DFT results

Compound & Space group & System & Functional & Remark & Valence band maximum below the vacuum level [eV] & expt. \\
\hline
CuAlSi₂As₄ & Pc & (010) surface & r2SCAN & - & 5.12 & - \\
ZnPdO3 & P-31c & (0001) surface & r2SCAN+rVV10 & - & 6.65 & - \\
Bi₂GeO₅ & Cmc2₁ & (310) surface & r2SCAN & - & 6.40 & - \\
HoVO4 & I41/amd & (100) surface & r2SCAN+rVV10 & 4f levels left out & 7.62 & - \\
cuprite (dicopper oxide) & - & (111) surface & r2SCAN & - & 4.96 & ionisation energy 5.78 eV ((111) face, 90 K, 6 eV laser photoemission) \\
CuNb₃O₈ & P2₁/c & (001) surface & r2SCAN & - & 6.64 & - \\
InSb3O6 & Pbca & (100) surface & r2SCAN+rVV10 & - & 6.10 & - \\
ordered Cd₀.₅Zn₀.₅Sb₀.₅As₀.₅ & P2₁/c & (001) surface & r2SCAN & - & 4.68 & - \\